Computed values

1. Mg5S4Se (I-4m2), phosphorus substitutional on sulfur (site 2 of 2), x_P = 25%: DFT (PBEsol) length of lattice vector a 3.921 Å, c lattice constant 30.67 Å, mean dopant–neighbour distance over the 4 closest atoms 2.594 Å, relative variation of the volume per atom 1.532 %
2. SnSi3S4Se4, sheet: DFT (r2SCAN) (remark: doubtful) ionization potential 6.28 eV
3. WMoS4 (P-6m2), neutral Mo interstitial, under -3% of biaxial strain in the (0001) plane, 24-atom cell: PBE0 (remark: doubtful) total spin magnetic moment of the cell 0.499 Bohr magnetons, largest on-site spin moment 0.065 Bohr magnetons
4. α-molybdenum(IV) telluride: DFT-LDA CBM effective mass 0.44 m_0
5. Ag6AsPO8 (P23): PW91 (remark: doubtful) density of states N(E) averaged over approximately EF ± 0.4 eV 0.057 states/eV per atom
6. HfZrN2 (Pm), neutral missing hafnium atom (site 3 of 3), supercell of 24 atoms: DFT (r2SCAN) mean outward relaxation of the nearest neighbours around the defect 0.122 Å, maximum host-atom displacement 0.131 Å
7. lanarkite (Pb2SO5), indium substitutional on lead (5-fold site), x_In = 12.5%: DFT-LDA total spin magnetic moment of the cell 1 Bohr magnetons, largest on-site spin moment 0.715 Bohr magnetons
8. zirconium(IV) sulfide (ZrS2) (P2_1/c): PET-MAD-S 1.6 (machine-learned potential) E_f -1.77 eV atom⁻¹ [expt.: ZrS2 (P-3m1): formation enthalpy -135.3 kcal/mol (298 K)]
9. MgZn2HgTe4 (I-42m): DFT (PBE) (remark: doubtful: it includes the strain energy of another functional's geometry) E_f -0.46 eV atom⁻¹
10. Si2AsP3O14 (P1): hybrid DFT (HSE06) (remark: doubtful: it includes the strain energy of another functional's geometry) excess enthalpy over a mechanical mixture of P21/c SiP2O7 and P21/c SiAs2O7 7.335 meV/atom
11. (010)-oriented AgCuS2 surface (P2_1/c), thickness t = 7.2 Å: DFT (PBEsol) calculated bandgap energy 0.00 eV
12. Cd4SeTe3 (P3m1): PBE0@PBE calculated largest energy gap near the Fermi level 1.806 eV, calculated energy separation between the highest filled and lowest empty states 1.806 eV
13. (11-20)-oriented B3P2Sb surface (P3m1), thickness t = 8.5 Å: DFT (PBE) average nearest-neighbor distance 1.987 Å, vertical distance between the film's topmost and bottommost nuclei 7.894 Å, shortest interatomic distance d_min 1.910 Å
14. sodium ferrite (NaFeO2) (R-3m), (11-20) face, thickness t = 5.7 Å: DFT-LDA electron work function 3.53 eV
15. CdHgZnTe3 (Imm2): DFT (PBE) cell volume per atom 34.1 A^3/atom
16. (010)-oriented marcasite-type cobalt ditelluride surface, thickness t = 9.4 Å: DFT (PBE) (remark: doubtful) largest on-site spin moment 0.174 Bohr magnetons
17. (001)-oriented lacunar spinel GaTa4Se8 surface, thickness t = 5.2 Å: r²SCAN+rVV10 electron work function 4.78 eV
18. Al3GaP4 (P-43m), neutral missing phosphorus atom, 32-atom cell, μi = μi(pure element): DFT (r2SCAN) (remark: doubtful: it includes the strain energy of another functional's geometry) formation energy 4.64 eV
19. (110)-oriented Heusler Ni2MnSn surface (Fm-3m), thickness t = 6.3 Å: r²SCAN+rVV10 electron work function 4.65 eV
20. Li4SrS2Br2 (P4/mmm), mercury substitutional on lithium, 1 out of 16: MACE-MPA-0 (machine-learned potential) substitutional energy 2.54 eV
21. rammelsbergite (nickel diarsenide): DFT (PBEsol) (remark: doubtful) density of states N(E) averaged over approximately EF ± 0.2 eV 0.367 states/eV per atom
22. palladium diarsenide (PdAs2) (Pa-3), selenium substitutional on arsenic, 1 out of 16: DFT (PBE) substitutional energy -0.09 eV
23. ScCoSi (Pnma): DFT (PBEsol) (remark: doubtful: it includes the strain energy of another functional's geometry) E_f -0.90 eV atom⁻¹
24. AgPS3 (C2/m): DFT (PBE) length of lattice vector a 10.94 Å, b lattice parameter 7.292 Å, c lattice constant 7.746 Å, density 3.092 g cm⁻³, average nearest-neighbor distance 2.158 Å, interaxial angle β in the conventional cell 125.2 degrees [expt.: a = 11.21, b = 6.998 Å (X-ray diffraction, on the paper's own axes)]
25. InGaAlSb3 (P3m1), arsenic substitutional on antimony (next to 1 Al and 3 Ga), 1 out of 12: PBE+D4 calculated energy separation between the highest filled and lowest empty states 0.000 eV
26. MgCdZnO3 (P3m1), neutral Zn-on-Mg antisite (site 2 of 2), 36-atom cell, from the pure elements: DFT (PBEsol) formation energy 2.41 eV
27. (110)-oriented Li2AgSn surface (Fm-3m), thickness t = 8.9 Å: rSCAN electron work function 3.72 eV
28. ZrTiO4 (Pmma), (100) surface, 7.8 Å film: DFT (PBEsol) average nearest-neighbor distance 1.919 Å, vertical distance between the film's topmost and bottommost nuclei 6.468 Å, shortest interatomic distance d_min 1.783 Å
29. In2AlP2Sb (Imm2), neutral In vacancy (next to 4 P), 30-atom cell: DFT (PBEsol) (remark: doubtful: the moment doesn't fit the electron count, so bands are partly filled on this k-mesh) calculated largest energy gap near the Fermi level 0.343 eV, calculated energy separation between the highest filled and lowest empty states 0.000 eV
30. Al3As2P (Cmc2_1): DFT (PBE) E_f -0.53 eV atom⁻¹
31. Ti2CSn MAX phase (P63/mmc), neutral Ti-on-Sn antisite, 32-atom cell, from the pure elements: MACE-MPA-0 (machine-learned potential) formation energy 0.81 eV
32. (11-20)-oriented PbSiC2 surface (P3m1), thickness t = 6.8 Å: DFT-LDA surface energy σ 1.33 J/m^2